DFT (r2SCAN) predicts that HfVOs<sub>2</sub>P<sub>2</sub> (space group P-62m) has a volume of 14.2 Å³/atom.
r2SCAN+rVV10 predicts that La3Mn4As3O4 (space group P4/mmm) has a strain at the best simple match to Fe(001) that keeps its symmetry of 2.3 %.
r2SCAN+U predicts that wurtzite manganous oxide (space group P6<sub>3</sub>mc) has a density of 4.43 g/cm³ and an energy above competing phases of -101 meV/atom. When MnO (cubic, Fm-3m) is measured, the density is 5.37 g/cm³ (298 K).
DFT (r2SCAN) predicts that LiYMn₂Si₂ (space group P4mm) has a magnetic moment of 0.00 μB/atom.
DFT (r2SCAN) predicts that BaSrB2O5 (space group P4/nbm) has a density of 4.76 g/cm³, an energy above competing phases of 53 meV/atom and a cohesive energy of 6.34 eV/atom.
DFT (r2SCAN) gives Lu<sub>2</sub>CBr (space group P6<sub>3</sub>/mmc) a calculated band gap of 0.00 eV.
DFT (r2SCAN) predicts that CaZnOSe (space group P6<sub>3</sub>mc) has a volume of 18.7 Å³/atom.
DFT (r2SCAN) gives Th<sub>2</sub>Co<sub>15</sub>Br<sub>2</sub> (space group P-3) a density of 7.99 g/cm³, an energy above competing phases of 89 meV/atom, a cohesive energy of 4.72 eV/atom and a states at Fermi level of 0.50 per eV per atom.
DFT (r2SCAN) gives La<sub>2</sub>Co<sub>2</sub>Br (space group P-6m2) a density of 6.33 g/cm³, an energy above competing phases of -41 meV/atom, a cohesive energy of 4.46 eV/atom and a states at Fermi level of 0.57 per eV per atom.
DFT (r2SCAN) predicts that tetragonal spinel copper manganite has a strain at the best match to Fe(001) that keeps its symmetry of 4.2 %, a smallest cell that fits Fe(001) within 2% of 49 Å², a strain at the best simple match to Fe(001) that keeps its symmetry of 4.2 % and a strain at the best simple match to Fe(001) of 4.2 %.
RPBE against the same mixture gives MnBe (space group Pm-3m) (compare: mixture) an energy in RPBE above the mixture of its competing phases of 59 meV per atom.
r2SCAN, of the electrons alone gives BaMgGeO<sub>4</sub> (space group I-4) a refractive index of 1.707 and a birefringence of 0.005.
r2SCAN+U predicts that LiMnO<sub>2</sub> (lithium manganese dioxide) (space group I4<sub>1</sub>/amd) has a strain at the best match to Fe(001) that keeps its symmetry of 2.1 %.
DFT (r2SCAN) gives orthorhombic MnP (space group Pnma) a magnetic moment of 0.00 μB/atom. As measured, MnP (Pnma) has a saturation moment per atom of 0.6 μB.
DFT (r2SCAN) predicts that MnFe<sub>4</sub>Co<sub>5</sub> (space group P4/mmm) has a density of 8.27 g/cm³, an energy above competing phases of 5 meV/atom, a cohesive energy of 4.78 eV/atom and a states at Fermi level of 0.18 per eV per atom.
hybrid DFT (HSE06) predicts that wurtzite lithium chloride has a calculated band gap of 7.36 eV. When LiCl (phase not stated) is measured, the band gap is 9.4 eV (minimum gap).
DFT (r2SCAN) predicts that zinc-blende manganese monoselenide has a largest atomic moment of 4.25 μB, a magnetisation of 0.00 T and a lead of parallel spins over the best other order of -137 meV per magnetic atom.
r2SCAN+U gives FeF<sub>3</sub> (ferric fluoride) (space group P-62c) a formation energy of -2.52 eV/atom. In experiments on FeF3 (R-3c), the formation enthalpy is -1039 kJ/mol.
DFT (r2SCAN) gives NdMnSi (space group P4/nmm) a volume of 21.0 Å³/atom.
DFT (r2SCAN) predicts that orthorhombic perovskite SrTcO<sub>3</sub> (space group Pnma) has a calculated band gap of 1.42 eV.
DFT (r2SCAN) predicts that Mn<sub>6</sub>Co<sub>4</sub>Al<sub>5</sub> (space group I4/mmm) has a formation energy of -0.32 eV/atom.
DFT (r2SCAN) predicts that B2 HfRu has a volume of 16.9 Å³/atom. As measured, it has a volume of 16.90 Å³/atom (diffraction).
DFT (r2SCAN) gives Sr2FeZn3As4 (space group P3m1) a magnetic moment of 0.00 μB/atom.
DFT (r2SCAN) gives Mn<sub>4</sub>Ru<sub>2</sub>PbTe<sub>2</sub> (space group I4/mmm) a density of 8.15 g/cm³, a cohesive energy of 3.84 eV/atom and a states at Fermi level of 0.625 per eV per atom.